Calculated properties

CaCu2In (P4/mmm) by vdW-DF-cx -> C13 51.27 GPa, C33 86.51 GPa, C44 33.40 GPa, Poisson's ratio (Hill) 0.302, isotropic aggregate V_P 4.126 km/s, S-wave velocity of the polycrystalline material 2.199 km/s
scandium indium nitride ScIn2N3 (Imm2, orthorhombic) by r²SCAN -> calculated min. direct gap 1.511 eV
calcium oxide CaO, +2% biaxial strain in the (110) plane by GGA-PBEsol -> mean atomic volume 14.0 Å3/atom; vs experiment: unstrained CaO (Fm-3m): volume = 13.94 Å³/atom (298 K, diffraction)
silver indium selenide AgInSe2 (R-3m, rhombohedral), +1.5% biaxial strain in the (11-20) plane by MACE-MPA-0 (machine-learned potential) -> mean atomic volume 23.5 Å3/atom; vs experiment: unstrained AgInSe2 (I-42d): volume = 27.00 Å³/atom (diffraction)
potassium lithium antimonide KLi2Sb (Fm-3m, cubic) by PET-OMat-S (machine-learned potential) (remark: without LO-TO splitting) -> highest phonon wavenumber at q = 0 (without LO–TO splitting) 241 1/cm
Ti-Ta-W-Ga compound TiTaWGa (F-43m, cubic) by PET-MAD-S 1.6 (machine-learned potential) -> mean atomic volume 16.1 Å3/atom
BeSrSbH (P3m1, trigonal) by SOGGA11 -> mean atomic volume 20.3 Å3/atom
HfTi2Te6 (P-31m), -2% biaxial strain in the (0001) plane by HSE06+D3(BJ) (remark: doubtful) -> energy relative to the unstrained structure 7.354 meV per atom
TaIr2Ga (I4/mmm) by GGA-PBEsol -> C13 211.0 GPa, C33 453.3 GPa, C44 81.36 GPa, polarization-averaged intraband plasma energy 3.324 eV, bare in-plane plasma frequency ω_p,ab 2.248 eV, ħω_p,c 4.800 eV
Al5As4Sb (R3m) by r2SCAN+D3(BJ) -> formation energy from the elements -0.50 eV atom⁻¹
strontium lanthanum hafnium oxide SrLa2HfO6 (R-3, rhombohedral) by r²SCAN -> density 6.701 g/cc, average nearest-neighbour interatomic distance 2.184 angstrom, a 6.130 angstrom, average of the 6 shortest interatomic distances from the Hf site 2.094 angstrom
cadmium titanium tungsten oxide CdTiWO6 (P312, trigonal) by PET-OMAD-S+D3(BJ) (machine-learned potential) -> softest optical mode frequency at q = 0 (negative if unstable) -68.33 1/cm